Simulation summary

With SCAN, we obtain for rhodium silicide in P2_1/c, no. 14 a formation energy of -0.9 eV/atom. Measurements on RhSi (P213) find a formation enthalpy of -122.17 kJ/mol.

With vdW-DF3-opt2, we obtain for T′-neodymium cuprate in I4/mmm, no. 139 (remark: the same as without the splitting, since it is a metal in vdW-DF3-opt2) a highest zone-center phonon frequency with LO-TO splitting of 507 cm-1.

Calculations on chalcopyrite ZnSnP2 in I-42d with revPBE (remark: the highest of several in any direction) yield a Γ-point LO phonon wavenumber of 335 cm-1.

With vdW-DF2, we obtain for zinc-blende GaP in F-43m a C33 of 106 GPa, a C44 of 57.1 GPa and a C66 of 57.1 GPa. Experiment gives it a C44 of 70.33 GPa (single crystal, 300 K).

Calculations on Na2ZnGe2Se6 in I4/mcm, no. 140 (on the r2SCAN+rVV10 structure) with DD-r²SCANH with spin-orbit coupling yield a computed band gap of 2.6 eV. In the lab, Na2ZnGe2Se6 (tetragonal) shows a band gap of 2.36 eV.

Calculations on strontium azide in Fddd, no. 70 with PBEsol yield a clamped-ion dielectric permittivity ε(∞) of 3.04.

Calculations on Sr2CuO2Br2 in I4/mmm, no. 139 (on the r2SCAN+D4 structure) with HSE06 (remark: on the structure from r²SCAN+D4) yield a clamped-ion dielectric permittivity ε(∞) of 3.90.

Calculations on hexagonal yttrium orthoaluminate (on the r2SCAN structure) with G0W0 from r²SCAN yield a computed band gap of 6.2 eV.

Calculations on lanthanum hexaboride in Pm-3m, no. 221 with HSE06 yield an incompressibility of 183 GPa. In the lab, LaB6 (Pm-3m) shows a bulk modulus of 173 GPa (CaB6 type).

With PBEsol with ACBN0's U's, we obtain for Rb5Li6B11O22 in C2, no. 5 (on the r2SCAN structure) a computed band gap of 6.8 eV.

Calculations on tin niobate in C2/c, no. 15 with PBE0 yield an a of 17.134 Å, a b-axis length of 4.876 Å, a lattice constant c of 5.589 Å and a lattice angle β of 91.60 degrees. In the lab, SnNb2O6 (C2/c) shows a = 17.12 Å (film, 20 nm, X-ray diffraction, on the paper's own axes).

Calculations on Ni2TiAl in Fm-3m, no. 225 (on the r2SCAN structure) with RPA yield an E_coh of 4.67 eV/atom.

Calculations on tetragonal tungsten disilicide with PBE+D3 yield a polycrystalline shear modulus G of 206 GPa, an E_iso of 478 GPa, a Poisson's ratio of a randomly oriented polycrystal of 0.162, a C11 of 448 GPa, a C12 of 128 GPa and a C13 of 100 GPa. Experiment gives it a shear modulus of 204 GPa, a Young's modulus of 468 GPa, a Poisson's ratio of 0.15 (single crystal, ultrasonic pulse echo at room temperature), a C11 of 442.8 GPa, a C12 of 121.7 GPa and a C13 of 81 GPa.

With AM05, we obtain for zircon terbium vanadate a C33 of 316 GPa, a C44 of 45.4 GPa and a C66 of 17.6 GPa. Experimentally, TbVO4 (I41/amd) has a C66 of 13.1 GPa.

With revPBE+D3, we obtain for Ba8Sn4S15 in Pca21 an a of 28.541 Å, a b-axis length of 8.408 Å and a lattice constant c of 25.292 Å.

Calculations on CaTiSiO5 in C2/c (on the r2SCAN structure) with RPA (remark: Reuss's bound; only a stand-in for this quantity) yield an incompressibility of 128 GPa. When it is measured, the bulk modulus is 131.4 GPa (titanite A2/a, isothermal, high-pressure A2/a phase, fit to data above 3.6 GPa, K' fixed at 4, high-pressure X-ray diffraction).

With optB88-vdW, we obtain for diantimony tetroxide in Pna2_1, no. 33 a formation energy of -1.5 eV/atom. In the lab, it shows a formation enthalpy of -907.5 kJ/mol for Sb2O4 (cervantite, 298.15 K).

With revPBE+D3, we obtain for iridium(IV) sulfide in Pnma, no. 62 a formation energy of -0.5 eV/atom. When it is measured, the formation enthalpy is -0.5003 eV/atom (298 K).

Calculations on vacancy-ordered layered perovskite cesium bismuth bromide (on the r2SCAN+rVV10 structure) with DD-r²SCANH with spin-orbit coupling yield a computed band gap of 3.1 eV. When it is measured, the optical gap is 2.6 eV (trigonal layered perovskite derivative, powder, UV-vis diffuse reflectance).

Calculations on 2H-WSe2 in P63/mmc with r²SCAN+rVV10, harmonic yield a highest zone-center phonon frequency with LO-TO splitting of 310 cm-1.

Calculations on tetragonal thallium indium diselenide with r²SCAN, corrected for spin-orbit coupling yield a formation energy of -0.6 eV/atom.

Calculations on Na2Te in Fm-3m with revPBE yield an a of 7.443 Å. Experimentally, it has a = 7.314 Å (antifluorite).

With PBEsol, we obtain for CsCl-type ruthenium aluminide a formation energy of -0.6 eV/atom. As measured, it has a formation enthalpy of -120 kJ/mol.

With MS2, we obtain for Mn2Al3Si3O11(OH)3 in P21/m a polycrystalline shear modulus G of 80.4 GPa, an E_iso of 203 GPa, a Poisson's ratio of a randomly oriented polycrystal of 0.264, a C11 of 228 GPa, a C12 of 93.9 GPa and a C13 of 88.4 GPa.